B1 ClLi, gap: G0W0, wavelength: 157, thickness: 500
functional: r2SCAN with independent particles and G0W0's gap, at 157 nm
refractive index at 157 nm: 1.93
birefringence at 157 nm: 0.000
expt.: refractive index 1.662 (at 589.3 nm, immersion method)